Computed values

[r²SCAN] Ti5ReMn2 (I4/mmm): largest atomic magnetic moment = 3.14 μ_B, magnetic polarization J = 0.08 T, abs((N_↑ − N_↓)/(N_↑ + N_↓)) at EF = 63 %
[the learned potential PET-OMat, at its own relaxed structure and not DFT's] Ba7CoN2 (P4/mmm, #123): mean atomic volume of the MLFF-optimized structure = 41.04 Å3/atom, ML-potential energy of formation for structures optimised with the same potential = -0.154 eV atom⁻¹, energy relative to competing phases from a machine-learning potential at its own optimized geometries = 87 meV per atom
[r²SCAN+rVV10] AgGaSe2 (P-4m2): G = 17 GPa, elastic modulus = 46 GPa
[HSE] Rb3I2Br (Immm, #71): calculated minimum direct band gap = 4.92 eV
[r²SCAN+D4] (SeCl3)(SO3Cl) (P-1, #2): ρ_calc = 2.58 g/cm3, energy relative to the most stable decomposition products = -3 meV per atom
[r²SCAN+rVV10] K3Au4Te4 (P-6m2), no spin: atomic volume = 33.3 Å3/atom
[r²SCAN] BaIr2Ge5 (P4mm, #99): atomic volume = 19.5 Å3/atom
[r²SCAN] FeOsTe4 (P2/m, #10): incompressibility = 110 GPa
[r²SCAN+rVV10] MnCl2·H2O (Pnma, #62): atomic volume = 15.4 Å3/atom; vs experimental value: volume 16.02 Å³/atom (298 K, diffraction)
[r²SCAN] Ba2CeO4 (P2_1/c, #14): E_f = -3.24 eV atom⁻¹
[HSE] MgHgO2 (R-3m): calculated minimum direct band gap = 3.68 eV
[r²SCAN] NiBe8B (R3m, #160): atomic volume = 7.8 Å3/atom
[r²SCAN] beryllium arsenide (Be3As2) (P4_2/nmc, #137): magnetization M = 0.00 μ_B/atom
[r²SCAN] ordered Sn2GeSb0.5As1.5 (P3m1, #156): ρ_calc = 5.38 g/cm3, energy relative to the most stable decomposition products = 39 meV per atom, cohesion energy = 3.20 eV atom⁻¹, DOS(EF) = 0.027 per eV per atom
[r²SCAN] W2Co3Be (Cmcm, #63), spin polarization neglected: atomic volume = 11.3 Å3/atom
[r²SCAN+D4] SiAs2S5 (P-421m): atomic volume = 27.3 Å3/atom
[GGA-PBE] Ti2MnCo5B2 (P4/mbm, #127): largest atomic magnetic moment = 3.01 μ_B, magnetic polarization J = 0.56 T, abs((N_↑ − N_↓)/(N_↑ + N_↓)) at EF = 4 %, min(E_non-FM) − EFM = 8 meV per magnetic atom
[r²SCAN+U] CdPa2O6 (Immm, #71): calculated minimum direct band gap = 3.00 eV
[r²SCAN] CuN3 (I41/amd): ρ_calc = 3.48 g/cm3, energy relative to the most stable decomposition products = 615 meV per atom, cohesion energy = 3.96 eV atom⁻¹; vs experimental value: CuN3 (tetragonal, I41/a): density 3.26 g/cm³ (298 K)
[r²SCAN+rVV10] gallium monoxide (GaO) (P6_3/mmc, #194): ρ_calc = 5.40 g/cm3, cohesion energy = 4.57 eV atom⁻¹
[GGA-PBE] orthorhombic MnFeP: magnetization M = 0.80 μ_B/atom
[r²SCAN] LaCoNi4 (P-6m2, #187): E_f = -0.14 eV atom⁻¹; vs experimental value: LaCoNi4 (CaCu5 type, P6/mmm): formation enthalpy -147.3 kJ/mol (298 K)
[HSEsol] Cs2NaGaP2 (Ibam, #72): E_f = -0.54 eV atom⁻¹
[PBE force theorem, mean field] Co2NiPt (P4_2/mmc, #131), transition: Curie: MFA Curie temperature from force-theorem Jij = 1287 K
[GGA-PBE] brownmillerite Sr2Fe2O5 (Ima2, #46): largest atomic magnetic moment = 3.52 μ_B, magnetic polarization J = 0.00 T, min(E_non-FM) − EFM = -268 meV per magnetic atom; vs experimental value: Sr2Fe2O5 (Pnma): ordered moment 4.5 μB (for Fe, 77 K)
[r²SCAN] TiTaB6 (Cm, #8): ρ_calc = 7.32 g/cm3, energy relative to the most stable decomposition products = 101 meV per atom, cohesion energy = 6.84 eV atom⁻¹, DOS(EF) = 0.28 per eV per atom
[r²SCAN] Na2ThGe2O7 (P-1): E_f = -2.45 eV atom⁻¹
[r²SCAN+rVV10] Lu2CI2 (R-3m, #166): E_f = -1.04 eV atom⁻¹
[r²SCAN] potassium silanide (KSiH3) (R3m, #160): E_f = -0.16 eV atom⁻¹
[r²SCAN] MnTcF6 (P2/c, #13): calculated Eg = 0.36 eV
[HSE] Na2MnSnSe4 (I-4, #82): calculated minimum direct band gap = 2.34 eV
[DD-RSH-CAM with spin-orbit coupling] Ca2CuZn2P3 (P6_3/mmc, #194): calculated difference between the lowest direct and fundamental band gaps (E_dir − Eg) in DD-RSH-CAM = 0.48 eV